Simulation summary

compound & symmetry & system & theory & result & measured \\
\hline
CsBeP & P-6m2 & - & r2SCAN & ρ_calc 3.929 g/cm³; average nearest-neighbour interatomic distance 2.679 Å; lattice constant a 3.786 Å; unit cell dimension c 5.885 Å; ⟨d⟩ from the Cs site to its 12 NNs 3.666 Å & - \\
As1 Ca2 Ge4 P3 & Pm & - & rVV10 & ρ_calc 3.990 g/cm³; average nearest-neighbour interatomic distance 2.628 Å; lattice constant a 6.773 Å; unit cell dimension b 3.916 Å; unit cell dimension c 8.745 Å; β (conventional cell) 104.9 deg & - \\
Cu1 Ni1 Te1 & F-43m & -1% biaxial strain in the (001) plane & r2SCAN & ρ_calc 8.437 g/cm³; average nearest-neighbour interatomic distance 2.519 Å; smallest first-neighbour distance of nickel 2.519 Å; first-shell Ni bond distance (max.) 2.519 Å; relative change in the (001) interplanar spacing 1.514 % & - \\
Al1 In2 Sr3 & P4/mmm & - & r2SCAN & ρ_calc 4.420 g/cm³; average nearest-neighbour interatomic distance 3.469 Å; lattice constant a 3.996 Å; unit cell dimension c 12.22 Å; ⟨d⟩ from the Al site to its 14 NNs 3.675 Å & - \\
Ag2 K1 Sb1 & Fm-3m & - & PBEsol & ρ_calc 6.945 g/cm³; average nearest-neighbour interatomic distance 3.081 Å; lattice constant a 7.115 Å; ⟨d⟩ from the Ag site to its 8 NNs 3.081 Å & - \\
Mo5 Nb2 Ta4 W1 & I4/mmm & - & r2SCAN & ρ_calc 13.06 g/cm³; average nearest-neighbour interatomic distance 2.784 Å; lattice constant a 4.554 Å; unit cell dimension c 19.29 Å; mean bond length at the Mo site for 8-fold coordination 2.787 Å; mean bond length at the W site for 8-fold coordination 2.789 Å & - \\
Mg1 Sb2 Sr2 & P-3m1 & - & PBEsol & ρ_calc 4.388 g/cm³; average nearest-neighbour interatomic distance 3.196 Å; lattice constant a 5.347 Å; unit cell dimension c 6.772 Å; ⟨d⟩ from the Mg site to its 12 NNs 3.526 Å & - \\
antiperovskite Ca3SnO & Pm-3m & - & r2SCAN & ρ_calc 3.766 g/cm³; average nearest-neighbour interatomic distance 2.613 Å; lattice constant a 4.826 Å; ⟨d⟩ from the Sn site to its 12 NNs 3.413 Å & a = 4.834 Å (diffraction) \\